Computed values

Compound	Symmetry	Case	Method	Result	experiment
NdPt5	P6/mmm	-	GGA-PBEsol	lattice constant a 5.335 Å; lattice constant c 4.375 Å; density 17.24 g/cm³; mean distance to the nearest neighbour 2.739 Å	a = 5.346, c = 4.392 Å (diffraction)
trigonal Ga1 In1 S1 Se1	P3m1	-	PBE+D3(BJ)	lattice constant a 3.817 Å; lattice constant c 16.00 Å; density 4.861 g/cm³; mean distance to the nearest neighbour 2.505 Å	-
rhombohedral Mn1 O6 Ti2 Zn1	R3	-	GGA-PBE	lattice constant a 5.143 Å; lattice constant c 14.18 Å; density 4.787 g/cm³; mean distance to the nearest neighbour 1.930 Å; shortest distance from Ti to its first shell of neighbours 1.889 Å; longest distance from Ti to its first shell of neighbours 2.119 Å	-
trigonal Al1 Ga1 N2	P3m1	-	GGA-PBE	lattice constant a 3.173 Å; lattice constant c 10.28 Å; density 4.622 g/cm³; mean distance to the nearest neighbour 1.925 Å; shortest distance from Ga to its first shell of neighbours 1.947 Å; longest distance from Ga to its first shell of neighbours 1.986 Å	-
A15 Nb₃Pt	Pm3̄n	-	GGA-PBEsol	lattice constant a 5.126 Å; density 11.69 g/cm³; mean distance to the nearest neighbour 2.638 Å	a = 5.139 Å (diffraction), density 11.5 g/cm³
tetragonal Ge1 N8 Si5	I4̄	-	GGA-PBEsol	lattice constant a 6.496 Å; lattice constant c 6.543 Å; density 3.910 g/cm³; mean distance to the nearest neighbour 1.749 Å	-
monoclinic Hf2 Nb1 O8 Ti1	P2	-1.5% [010] uniaxial strain	GGA-PBEsol	lattice constant a 5.603 Å; lattice constant b 5.475 Å; lattice constant c 5.799 Å; density 6.668 g/cm³; mean distance to the nearest neighbour 1.989 Å; shortest distance from O to its first shell of neighbours 1.964 Å	-
TiMoN2	P-3m1	+3% uniaxial strain along [1-100]	GGA-PBE	lattice constant a 2.924 Å; lattice constant c 5.543 Å; density 7.088 g/cm³; mean distance to the nearest neighbour 2.152 Å; shortest distance from N to its first shell of neighbours 2.136 Å; longest distance from N to its first shell of neighbours 2.206 Å	-
CdIn2GeO6	P-6m2	at 2.5 GPa	r²SCAN	lattice constant a 3.484 Å; lattice constant c 12.26 Å; density 6.582 g/cm³; mean distance to the nearest neighbour 1.984 Å; shortest distance from Cd to its first shell of neighbours 2.011 Å; longest distance from Cd to its first shell of neighbours 2.011 Å	-
orthorhombic Hf1 O4 W1	Pmn2₁	-	GGA-PBE	lattice constant a 3.035 Å; lattice constant b 9.819 Å; lattice constant c 4.911 Å; density 9.675 g/cm³; mean distance to the nearest neighbour 2.021 Å; shortest distance from Hf to its first shell of neighbours 2.051 Å	-
PdPtCo2O4	P2/m	+2.25% biaxial strain in the (010) plane	GGA-PBE	lattice constant a 5.069 Å; lattice constant b 2.804 Å; lattice constant c 6.324 Å; density 9.268 g/cm³; mean distance to the nearest neighbour 1.954 Å; shortest distance from Pd to its first shell of neighbours 2.066 Å	-
Be12Co	I4/mmm	-	GGA-PBEsol	lattice constant a 7.128 Å; lattice constant c 4.069 Å; density 2.684 g/cm³; mean distance to the nearest neighbour 2.116 Å; shortest distance from Be to its first shell of neighbours 2.035 Å; longest distance from Be to its first shell of neighbours 2.569 Å	a = 7.237, c = 4.249 Å (ThMn12 type), density 2.493 g/cm³ (X-ray density)